| crystal | symmetry | lab value | method | volume [Å³ per atom] |
|---|---|---|---|---|
| tetragonal GeNiPtSi | P4mm, no. 99 | - | MACE-MPA-0 (machine-learned potential) | 14 |
| tetragonal manganese aluminum | P4/mmm, no. 123 | - | DFT-PBEsol | 13 |
| monoclinic Ag2Pt3 | C2/m, no. 12 | - | PET-MAD-S 1.6 (machine-learned potential) | 16 |
| NiCuAl | P3m1 | - | DFT-PBE | 13 |
| trigonal ordered K2.5Na0.5Sb | P3m1, no. 156 | - | DFT-PBEsol | 40 |
| trigonal ordered In0.5Al0.5P | P3m1, no. 156 | - | DFT-PBEsol | 23 |
| trigonal CaI8Pb3 | P-3m1, no. 164 | - | PBE+D3(BJ) | 41 |
| ZrTi2N3 | C2/m | - | DFT-r2SCAN | 10 |
| tetragonal niobium phosphide | I41md, no. 109 | - | PET-MAD-S 1.6 (machine-learned potential) | 16 |
| HfSnSe4 | C2/m | - | PET-MAD-S 1.6+D3(BJ) (machine-learned potential) | 26 |
| hexagonal hafnium carbide | P63mc, no. 186 | - | DFT-PBE | 15 |
| silver subfluoride (Ag2F) | P-3m1, no. 164 | volume 14.56 Å³/atom (diffraction) | SevenNet-l3i5 (machine-learned potential) | 16 |